Simulation summary

compound, space group, system, functional, remark, result, lab value
tetragonal Sc2Rh4Ag2B, No. 139, -, HSE06, doubtful: it includes the strain energy of another functional's geometry, formation energy -0.72 eV per atom, -
orthorhombic Ce2O2Cl5, No. 65, -, SevenNet-0 (machine-learned potential), -, formation energy -2.25 eV per atom, -
cubic MnIrCoSn, No. 216, -2% strain applied along the [110] axis, PBEsol, -, calculated density 12.45 g/cc; avg. NN distance rNN 2.621 Å; shortest bond length from Mn to its first coordination sphere 2.616 Å; longest Mn bond length in the first coordination shell 2.665 Å; ⟨ε⊥⟩ 0.737 %, -
orthorhombic hafnium silicate, No. 65, -, HSE06, -, computed VBM–CBM gap 3.57 eV, HfSiO4 (amorphous): band gap = 6.0 eV
monoclinic Sr2AuAsO6, No. 12, "+1.5% (010) biaxial strain, out-of-plane dimension fixed", mBJ, -, computed minimum direct band gap 2.472 eV, -
MnB, Cmcm, +2% biaxial strain in the (001) plane, r2SCAN, -, magnetization M 1.11 μB/atom, "unstrained MnB (Cmcm): saturation moment per atom = 0.77 μB (10 K, vibrating-sample magnetometry)"
LaInSe3, R3m, -, HSEsol, -, computed minimum direct band gap 1.200 eV, -
tetragonal AgCu, No. 123, -, PBEsol, -, frequency of the lowest Γ-point optical mode (negative values denote imaginary frequencies) 149.9 1/cm, -
β-lithium phosphate, No. 31, -3% strain applied along the [100] axis, PBEsol, -, longest P bond length in the first coordination shell 1.555 Å; ⟨ε⊥⟩ 0.873 %, -
MgBe2Zn2S5, R3m, R3m order with 10% unlike pairs, CHGNet 0.3.0 (machine-learned potential), -, volume per atom 18.4 Å3/atom, -
cubic Lu3InC, No. 221, -0.8% (110) biaxial strain, PET-OMat-S (machine-learned potential), -, E(ε) − E(0) 1.877 meV per atom; average of the two in-plane principal stresses (tension taken as positive) -1.726 GPa, -
trigonal Ga2B2As3Sb, No. 156, +1% (10-10) biaxial strain, HSE06, -, density of electronic states g(E) within roughly 0.2 eV on either side of the Fermi level 0.128 states/eV per atom; E(ε) − E(0) 1.160 meV per atom; average of the two in-plane principal stresses (tension taken as positive) 1.508 GPa, -
tetragonal Pd12InSn2, No. 87, -, PET-OMAD-S (machine-learned potential), -, polycrystalline shear modulus in the Voigt-Reuss-Hill approximation 48.06 GPa; Young's modulus E in the Hill approximation 132.0 GPa; elastic stiffness constant C11 228.9 GPa; elastic stiffness constant C12 146.3 GPa; elastic stiffness constant C13 148.4 GPa; elastic stiffness constant C33 214.6 GPa, -
FePd2Cu, I4/mmm, spins parallel, WC, -, maximum site-projected spin moment 3.158 μB, -
monoclinic ordered Hf0.5Zr0.5SSe, No. 10, -, rev-vdW-DF2, -, formation energy -1.54 eV per atom, -
tetragonal WSbBi, No. 139, -0.8% strain applied along the [001] axis, SG4, -, computed VBM–CBM gap 0.00 eV, -